{"formula": "HgSe", "sg": "I-43m", "expt.": "HgSe (F-43m): volume = 27.98 Å³/atom (diffraction)", "xc": "r2SCAN+rVV10", "average volume per atom [Å3/atom]": 37.4}
{"formula": "cubic Pd₆Cu₂B", "sg": "Fm3̄m", "case": "+3% (001) biaxial strain", "xc": "GGA-PBEsol", "reflectivity at 589 nm [%]": 64.28, "index of refraction at 589 nm": 2.035, "extinction coefficient k at 589 nm": 3.684, "extinction coefficient k at 193 nm": 1.577}
{"formula": "tetragonal ordered TiIn₀.₅Al₀.₅", "sg": "P4/mmm", "xc": "r2SCAN+SOC", "average volume per atom [Å3/atom]": 17.5}
{"formula": "Pt6CuSb", "sg": "P4/mmm", "case": "P4/mmm order with 33% unlike pairs", "xc": "r²SCAN", "crystal density [g cm⁻³]": 18.16, "average nearest-neighbor distance [Å]": 2.746}
{"formula": "tetragonal CBrN", "sg": "I4mm", "case": "at p = 2 GPa", "xc": "r2SCAN+D3(BJ)", "average volume per atom [Å3/atom]": 21.5}
{"formula": "MgZr3O", "sg": "Cmcm", "xc": "GGA-PBEsol", "density of electronic states g(E) within roughly 0.2 eV on either side of the Fermi level [states/eV per atom]": 0.611, "Hill shear modulus [GPa]": 63.92, "Hill Young's modulus EH [GPa]": 160.4, "ν_VRH": 0.255, "polycrystalline P-wave velocity [km s⁻¹]": 5.799, "polycrystalline transverse sound velocity [km s⁻¹]": 3.327}
{"formula": "trigonal ordered Ta₀.₅Nb₀.₅N", "sg": "P3̄m1", "xc": "r²SCAN", "crystal density [g cm⁻³]": 11.59, "average nearest-neighbor distance [Å]": 2.225, "length of lattice vector a [Å]": 2.916, "unit cell dimension c [Å]": 17.63, "average Nb-site bond length (6 nearest neighbors) [Å]": 2.240}
{"formula": "rhombohedral ZnHfO₃", "sg": "R3c", "xc": "CAM-B3LYP", "calculated lowest direct band-gap energy E_dir [eV]": 8.549}
{"formula": "LaBiIn2O6", "sg": "Pmn21", "xc": "GGA-PBEsol", "E_f [eV/atom]": -2.04}
{"formula": "monoclinic Gd₂Mn₂O₇", "sg": "C2/m", "case": "-1.2% strain applied along the [100] axis", "xc": "HSE", "calculated E_gap [eV]": 0.00}
{"formula": "tetragonal Mg₃BN₃", "sg": "P4/mmm", "xc": "PET-MAD-S 1.6 (machine-learned potential)", "remark": "without LO-TO splitting", "highest-frequency Γ mode without LO–TO splitting [cm-1]": 1752}
{"formula": "MoRuCo", "sg": "Amm2", "case": "+1% biaxial strain in the (001) plane", "xc": "MGGAC", "density of electronic states g(E) within roughly 0.2 eV on either side of the Fermi level [states/eV per atom]": 0.948}
{"formula": "cubic Nb", "sg": "Fd3̄m", "expt.": "Nb (Im-3m): volume = 18.07 Å³/atom (diffraction)", "xc": "GFN1-xTB (tight binding)", "average volume per atom [Å3/atom]": 21.0}
{"formula": "orthorhombic KNp₂Te₆", "sg": "Immm", "xc": "GGA-PBEsol", "crystal density [g cm⁻³]": 7.288, "average nearest-neighbor distance [Å]": 3.062, "length of lattice vector a [Å]": 4.218, "b-axis lattice constant [Å]": 5.974, "unit cell dimension c [Å]": 23.12, "average Te-site bond length (4 nearest neighbors) [Å]": 3.063}
{"formula": "orthorhombic Ti₅Ru₆Al", "sg": "Immm", "xc": "GGA-PBEsol", "remark": "without LO-TO splitting", "highest-frequency Γ mode without LO–TO splitting [cm-1]": 344}
{"formula": "orthorhombic Be₈HfTa₃", "sg": "Fmmm", "xc": "GGA-PBEsol", "B0 [GPa]": 166}
{"formula": "orthorhombic LaAgO₃", "sg": "Ama2", "xc": "SevenNet-l3i5 (machine-learned potential)", "remark": "without LO-TO splitting", "highest-frequency Γ mode without LO–TO splitting [cm-1]": 557}
{"formula": "rhombohedral Ti₂GaC", "sg": "R3m", "xc": "RPA@r2SCAN", "E_f [eV/atom]": -0.76}
{"formula": "ZnWO4", "sg": "P2/c", "case": "+2% biaxial strain in the (010) plane", "expt.": "unstrained ZnWO4 (P2/c): volume = 11.03 Å³/atom (diffraction)", "xc": "r²SCAN", "average volume per atom [Å3/atom]": 11.2}
{"formula": "antiperovskite FeCo₃N", "case": "-1.2% strain applied along the [110] axis", "xc": "LDA", "density of electronic states g(E) within roughly 0.2 eV on either side of the Fermi level [states/eV per atom]": 0.875, "degree of spin polarisation around EF [%]": -64.79, "maximum local spin moment [Bohr magnetons]": 2.983}
{"formula": "orthorhombic Bi₂SeO₆", "sg": "Cmce", "xc": "MACE-MPA-0 (machine-learned potential)", "E_f [eV/atom]": -1.06}
{"formula": "rhombohedral PbSi₇C₃Ge₅", "sg": "R3m", "xc": "SCAN+rVV10", "remark": "doubtful: it includes the strain energy of another functional's geometry", "E_f [eV/atom]": 0.39}
{"formula": "monoclinic C₃₀H₁₈", "sg": "C2/c", "case": "at p = 2 GPa", "xc": "non-SCC DFTB+LJ (tight binding)", "effective mass of electrons [mₑ]": 4.04}
{"formula": "tetragonal Tl₂NbBr₄I₂", "sg": "I4/mmm", "xc": "r²SCAN", "crystal density [g cm⁻³]": 5.772, "average nearest-neighbor distance [Å]": 2.864, "length of lattice vector a [Å]": 7.394, "unit cell dimension c [Å]": 11.32, "average Tl-site bond length (12 nearest neighbors) [Å]": 3.801}
{"formula": "C6H12O6Re2S2", "sg": "P-1", "case": "at 8 GPa", "xc": "LDA", "remark": "doubtful", "hole effective mass (harmonic mean over directions) [mₑ]": 1.569}
{"formula": "monoclinic ordered Cd₀.₁Hg₀.₁Zn₀.₈Se₀.₆Te₀.₄", "sg": "C2", "xc": "HSE", "E_f [eV/atom]": -0.69}
{"formula": "orthorhombic ordered In₀.₈Ga₀.₂P₀.₆As₀.₄", "sg": "Imm2", "case": "+2% (001) biaxial strain", "xc": "PET-OMat-S (machine-learned potential)", "average volume per atom [Å3/atom]": 26.9}
{"formula": "CsKI2O6", "sg": "Pm", "xc": "MACE-MPA-0+D3(BJ) (machine-learned potential)", "E_f [eV/atom]": -1.29}
{"formula": "C4H6I2N2Zn", "sg": "Cmcm", "case": "at 4 GPa", "xc": "DD-PBE0+SOC", "calculated E_gap [eV]": 5.57}
{"formula": "tetragonal MnCoFe₂", "sg": "P4/mmm", "case": "under uniaxial strain of +1.5% in the [001] direction, other dimensions fixed", "xc": "PBEsol+DMFT", "maximum long-time d-shell magnetic moment in the paramagnetic phase [Bohr magnetons]": 1.803, "largest unscreened (instantaneous) d-shell local moment [Bohr magnetons]": 2.600}
{"formula": "LaFCl2", "sg": "R3m", "case": "at 2 GPa", "xc": "HSE06+D3", "ΔV/V0 [%]": -7.910}
{"formula": "GaAl7P2As6", "sg": "Pm", "case": "-2% biaxial strain in the (100) plane", "xc": "GLLB-SC", "effective mass of electrons [mₑ]": 0.33}